Simulation summary

Q: What does DFT-LDA give for AgInMn2Te4 (space group I-42m)?
A: The theoretical smallest direct gap is 0.959 eV.

Task: estimate the DD-RSH-CAM result for As2Mg (space group I4122) (at 3 gigapascals).
Answer: theoretical smallest direct gap 1.463 eV

In experiments on unstrained BeO (wurtzite, P63mc), the band gap is 10.59 eV.
Task: estimate the GW (G0W0@r2SCAN) result for β-beryllium oxide (+2% (110) biaxial strain, out-of-plane dimension fixed).
Answer: theoretical smallest direct gap 9.924 eV

In experiments on SnBr2 (Pnma), the band gap is 3.4 eV (powder, 300 K, diffuse reflectance).
Task: estimate the hybrid DFT (HSE06) result for SnBr2 (space group C2/m).
Answer: theoretical smallest direct gap 2.761 eV

Q: What does WC give for CdHfN2 (space group I41/amd)?
A: The theoretical smallest direct gap is 1.672 eV.

Q: What does AM05 give for HgGa4P4Se (space group R3m)?
A: The theoretical smallest direct gap is 0.876 eV.

Measurements on W0.5Mo0.5S2 (alloy, P63/mmc) find a smallest direct gap of 1.92 eV (80 K, reflectance).
Task: estimate the evGW0@r2SCAN result for ordered W0.5Mo0.5S2 (space group R3m).
Answer: theoretical smallest direct gap 2.291 eV

Task: estimate the evGW0@PBEsol result for Mg2O3Zn (space group I4/mmm) (uniaxial [110] strain of -2.4%) (remark: doubtful: differences from other cells or methods may come from unequal k-meshes, smearings or other settings).
Answer: theoretical smallest direct gap 5.714 eV

Task: estimate the hybrid DFT (HSE06) result for Ca2PF (space group Pmmn) (+3% biaxial strain in the (001) plane, other dimensions held).
Answer: theoretical smallest direct gap 2.036 eV, energy relative to the unstrained cell 16.05 meV/atom and mean in-plane stress, positive in tension 3.743 GPa

Task: estimate the BEEF-vdW result for MgMoN2 (space group P63/mmc) (+2% uniaxial strain along [0001]).
Answer: theoretical smallest direct gap 1.710 eV

Task: estimate the DFT-LDA result for AuBa2P (space group Fm-3m).
Answer: theoretical smallest direct gap 0.740 eV

Task: estimate the hybrid DFT (HSE06) result for CsKZrF6 (space group P312) (-4.5% biaxial strain in the (10-10) plane, other dimensions held).
Answer: theoretical smallest direct gap 9.078 eV